Cl6 Cu2 Sn1, neutral vacancy on the Sn sublattice in a sheet, 36-atom host supercell, chemical potentials taken from the elemental phases / r²SCAN / formation energy 2.4 eV
In₂Te₅ (diindium pentatelluride) in C2/m, no. 12, 2D form, N = 3 layers / HSE06+D3 / cleavage energy 0.2 J/m^2
Ba1 Bi1 Se3 in P1̄, no. 2, neutral Ba interstitial, 30-atom host supercell, chemical potentials taken from the elemental phases / GGA-PBEsol / formation energy -1.1 eV
Ag6 As1 P1 Se8 in Pm, no. 6 / GGA-PBEsol / bulk modulus 45 GPa
O9 Rh1 Sr3 Ti2 in P3̄m1, no. 164, Bi substituting for Ti, on 1 of 6 sublattice sites / PBEsol+DMFT / max. long-lived d moment (PM state) 0.504 μ_B / max. instantaneous d moment 1.288 μ_B
La3AuAl3 in C2/m, neutral Au-on-Al antisite (next to 2 Al), 42-atom cell, from the pure elements / HSE (remark: doubtful: it includes the strain energy of another functional's geometry) / formation energy -0.5 eV
Cu2 Fr1 Rb1 Te2(010) in Cm, no. 8, t_film = 8.7 Å / r2SCAN+rVV10 / E_vac − E_CBM 2.3 eV
Au3Ag2 in I4/mmm, (110) surface, 6.1 Å film / r2SCAN+SOC (remark: doubtful: it includes the strain energy of another functional's geometry) / specific surface energy 1.1 J/m^2
Ge2 Np1 Pd2 in I4/mmm, no. 139 / GGA-PBEsol / magnetic moment 0.8 μB per atom
NpN in Fm-3m / HSEsol / maximum local spin moment 2.854 μ_B; vs experiment: ordered moment 1.4 μB (polycrystal, for Np)
Ir1 N3 Sr3 in P6₃/m, no. 176, O substituting for N, on 1 of 12 sublattice sites / r²SCAN / density of states N(E) averaged over approximately EF ± 0.4 eV 0.541 states/eV per atom
C6 Nb2 Ta3 V1(010) in C2/m, no. 12, t_film = 9.3 Å / r²SCAN / mean NN distance 2.107 Å / separation of the film's two opposite outermost atomic planes 7.779 Å / shortest interatomic distance 2.006 Å
Ag1 Ni1 Pt4(110) in P4/mmm, no. 123, t_film = 7.8 Å / r²SCAN / density of states N(E) averaged over approximately EF ± 0.2 eV 0.966 states/eV per atom / spin polarisation in the vicinity of the Fermi level -30.96 % / maximum local spin moment 1.039 μ_B
Sc2Se3 in R-3m / sX-LDA / calculated lowest direct band-gap energy E_dir 2.579 eV / orientationally averaged effective hole mass (harmonic average) 0.698 m₀; vs experiment: Sc2Se3 (Fddd): band gap 2.13 eV
Cs3 O4 Re1 in I4̄2m, no. 121 / GGA-PBEsol (remark: without LO-TO splitting) / highest-frequency Γ mode without LO–TO splitting 848 1/cm
Co1 Pd1 Si1(100) in P4/nmm, no. 129, t_film = 10.5 Å / r²SCAN / electron work function 4.6 eV